Calculated properties

r2SCAN+D4 predicts that C14H12N2Se4 [P-1] (at 2 GPa) has a cell volume per atom of 11 Å³/atom.
DFT (r2SCAN) gives CaZn$_{7}$O$_{12}$ [Im$\bar{3}$, No. 204] (biaxial ε$_{∥}$ = +2%, (001) plane) a cell volume per atom of 10 Å³/atom.
r2SCAN+rVV10 gives USi$_{3}$ [Pm$\bar{3}$m, No. 221] a cell volume per atom of 16 Å³/atom. Measurements on USi3 (Pm-3m) find a volume of 16.44 Å³/atom (diffraction).
SevenNet-0 (machine-learned potential) predicts that PtZn$_{7}$ [Fm$\bar{3}$m, No. 225] (biaxial ε$_{∥}$ = +1%, (110) plane) has a cell volume per atom of 14 Å³/atom.
r2SCAN+D3(BJ)-ATM gives C$_{26}$H$_{16}$O$_{2}$ [P2$_{1}$/c, No. 14] a cell volume per atom of 10 Å³/atom. Measurements on it find a volume of 10.26 Å³/atom (296 K, diffraction).
DFT-PBEsol predicts that FeAu$_{5}$ [Cmmm, No. 65] (remark: not the ground state) has a cell volume per atom of 16 Å³/atom.
DFT (r2SCAN) predicts that BeHg3SeTe3 [Amm2] (at 3 GPa) has a cell volume per atom of 29 Å³/atom.
DFT (r2SCAN) gives Ru$_{2}$NiCuAl$_{2}$ [P4mm, No. 99] (under 10 GPa) a cell volume per atom of 12 Å³/atom.